First-principles data

## In2PtLi (Fm-3m, No. 225)
vdW-DF-cx results
second-order elastic constant C44: 55.89 GPa
Poisson's ratio ν_H in the Hill approximation: 0.347
longitudinal acoustic velocity (polycrystalline average): 3.553 km/s
polycrystalline transverse sound velocity: 1.718 km/s
Θ_D (elastic): 219.8 K

## InAlN2 (R-3m)
PET-OMAD-S (machine-learned potential) results
second-order elastic constant C44: 116.7 GPa
Poisson's ratio ν_H in the Hill approximation: 0.229
longitudinal acoustic velocity (polycrystalline average): 7.434 km/s
polycrystalline transverse sound velocity: 4.406 km/s
Θ_D (elastic): 666.1 K

## GaInHgTe4 (I-4, No. 82)
PET-OMAD-S (machine-learned potential) results
second-order elastic constant C44: 20.97 GPa
Poisson's ratio ν_H in the Hill approximation: 0.275
longitudinal acoustic velocity (polycrystalline average): 2.609 km/s
polycrystalline transverse sound velocity: 1.453 km/s
Θ_D (elastic): 149.8 K

## ordered ZnSe0.5Te0.5 (P3m1, No. 156)
PET-MAD-S 1.6 (machine-learned potential) results
second-order elastic constant C44: 21.69 GPa

## NbCs3O8 (I-42m, No. 121)
MACE-MPA-0 (machine-learned potential) results
second-order elastic constant C44: 11.39 GPa
Poisson's ratio ν_H in the Hill approximation: 0.326
longitudinal acoustic velocity (polycrystalline average): 3.339 km/s
polycrystalline transverse sound velocity: 1.698 km/s
Θ_D (elastic): 208.8 K

## Ga3AsSb2 (I-4m2, No. 119), lattice parameters set to In3AsSb2 values
PET-OMAD-S (machine-learned potential) results
second-order elastic constant C44: 27.30 GPa
Poisson's ratio ν_H in the Hill approximation: 0.072
longitudinal acoustic velocity (polycrystalline average): 3.388 km/s
polycrystalline transverse sound velocity: 2.301 km/s
Θ_D (elastic): 234.3 K

## GaSr2SbO6 (P4/mmm, No. 123)
MACE-MPA-0 (machine-learned potential) results
second-order elastic constant C44: 82.86 GPa
Poisson's ratio ν_H in the Hill approximation: 0.242
longitudinal acoustic velocity (polycrystalline average): 6.509 km/s
polycrystalline transverse sound velocity: 3.797 km/s
Θ_D (elastic): 534.8 K

## CuAu-ordered GaAs0.5Sb0.5 (P-4m2, No. 115)
vdW-DF-cx results
remark: doubtful
second-order elastic constant C44: 39.56 GPa
Poisson's ratio ν_H in the Hill approximation: 0.262
Vickers hardness (empirical model): 4.709 GPa
longitudinal acoustic velocity (polycrystalline average): 4.283 km/s
polycrystalline transverse sound velocity: 2.432 km/s
Θ_D (elastic): 270.1 K

## Sc2BGe2 (I4/mmm, No. 139)
SevenNet-0 (machine-learned potential) results
remark: doubtful: it relaxed to a cell whose proportions differ from the given one's by over 8%
second-order elastic constant C44: 1.01 GPa
Poisson's ratio ν_H in the Hill approximation: 0.425

## InGa2As2Bi (P3m1, No. 156)
PET-OMAD-S (machine-learned potential) results
second-order elastic constant C44: 21.66 GPa

## ordered AlP0.2As0.2Sb0.6 (R3m, No. 160)
PET-OMat-S (machine-learned potential) results
second-order elastic constant C44: 28.06 GPa

## ZrHfAl4C5 (R3m, No. 160)
PET-OMat-S (machine-learned potential) results
second-order elastic constant C44: 128.4 GPa

## Zn2SSe (P3m1)
PET-MAD-S 1.6 (machine-learned potential) results
second-order elastic constant C44: 27.63 GPa

## Bi3AlO6 (R3)
SevenNet-0 (machine-learned potential) results
remark: doubtful: the cell is unstable against strain in DFT
second-order elastic constant C44: 23.01 GPa
Poisson's ratio ν_H in the Hill approximation: 0.410
longitudinal acoustic velocity (polycrystalline average): 3.475 km/s
polycrystalline transverse sound velocity: 1.357 km/s
Θ_D (elastic): 188.0 K

## VTa2N3 (R32, No. 155)
SevenNet-l3i5 (machine-learned potential) results
second-order elastic constant C44: 115.4 GPa
Poisson's ratio ν_H in the Hill approximation: 0.288
longitudinal acoustic velocity (polycrystalline average): 5.921 km/s
polycrystalline transverse sound velocity: 3.232 km/s
Θ_D (elastic): 492.0 K

## Mg2Ca (P6_3/mmc, No. 194)
PET-OMat-S (machine-learned potential) results
second-order elastic constant C44: 11.49 GPa
Poisson's ratio ν_H in the Hill approximation: 0.299
longitudinal acoustic velocity (polycrystalline average): 5.236 km/s
polycrystalline transverse sound velocity: 2.805 km/s
Θ_D (elastic): 306.4 K
measured: C44 = 19.3 GPa (single crystal, single-crystal measurement), Poisson's ratio = 0.22 (single crystal, from measured single-crystal elastic constants), Debye temperature = 426 K (from elastic constants)